Computed values

Formula, Symmetry, System, observed, Theory, Remark, Calculated electronic band gap [eV]
Ta₂NbSe₂Te₄, Cm, -1.5% uniaxial strain along [001], -, optB88-vdW, -, 0.00
TaMo3S8, P-6m2, +4.5% biaxial strain in the (0001) plane, -, PBE+D3(BJ), -, 0.00
GeSi₄, R3̄m, -, "Si0.8Ge0.2 (alloy, amorphous): optical gap = 1.62 eV (film, hydrogenated (a-Si1-xGex:H), glow discharge)", GFN1-xTB (tight binding), -, 0.44
InGaAlP₃, Imm2, -, -, HSE06@PBE, -, 2.21
Ge₅Si, Imm2, -1% uniaxial strain along [100], -, LDA, -, 0.40
GaAs (gallium arsenide), F4̄3m, on the lattice of GaP, unstrained GaAs (F-43m): band gap = 1.43 eV (bulk), TASK, -, 2.11
Si2N2O, Cmc21, +1% uniaxial strain along [001], -, GW (G₀W₀@PBE), -, 7.00
Sr₂HfZrO₆, P4/mmm, -, -, HSEsol, -, 4.90
W₃Nb₂, Fmmm, -, -, WC, -, 0.00
MgHgF₄, Cmmm, -0.8% biaxial strain in the (100) plane, -, PBE, -, 2.14
SrAgSCl, P4/nmm, -, -, PBEsol, -, 1.25
CsLiTa2O6, Pmm2, -, -, r2SCAN, -, 3.23
FeCoMnNi, Pmmm, +1% uniaxial strain along [100], -, PBE, -, 0.00
MoS2, -, "sheet, +2.4% biaxial strain in its plane", -, non-SCC DFTB+LJ (tight binding), -, 0.75
Ca₂TiGeN₄, I4̄, -3% biaxial strain in the (001) plane, -, mBJ, doubtful, 0.27
PbSn₂O₃, P4/nmm, +1.5% uniaxial strain along [001], -, LDA, -, 0.46
BaMg₂Bi₂, P3̄m1, +3% biaxial strain in the (0001) plane, -, GW (G₀W₀@PBE), -, 0.70
GaAlN2, R-3m, at 12 GPa, -, GLLB-SC, -, 4.71
CuBiTe₂, R3̄m, at 1.5 GPa, -, PBEsol, -, 0.00
Hg₂Zn₄Se₃Te₃, P3m1, +6.75% shear strain between [11-20] and [0001], -, HSE06, -, 0.30
MgZnIn₄O₈, F4̄3m, -3% biaxial strain in the (001) plane, -, HSE06@PBE, -, 2.98
Ba₂S₃, I4₁md, -, -, GLLB-SC, -, 3.12
Nb₂CN, P4/mmm, +4.5% shear strain between [001] and [110], -, r2SCAN+rVV10, -, 0.00
Ca₂TiSnO₆, P4/mmm, -, -, PBEsol, -, 1.80
MoReS₄, P6̄m2, at 1.5 GPa, -, PBE+D3(BJ), -, 0.00
W₄S₅Se₃, Pm, +1% biaxial strain in the (001) plane, -, GFN1-xTB (tight binding), -, 1.22
WMoS₄, Pm, +1.5% biaxial strain in the (001) plane, "unstrained WMoS4 (alloy, P63/mmc): band gap = 1.4 eV (photoluminescence at ambient conditions)", HSE06@PBE, -, 1.21
PbSnP₂, R3m, -, -, PBE, -, 0.75
Pb2ZrHfO6, R3m, "+1.6% uniaxial strain along [0001], other dimensions held", -, LDA, -, 2.89
CsCl-type cesium bromide, Pm3̄m, -, band gap = 7.18 eV, GW (G₀W₀@LDA), -, 6.54
NbWO4, Cmmm, at 2 GPa, -, MS2, -, 0.00
MgSiSb2, P4/mmm, -, -, rev-vdW-DF2, -, 0.00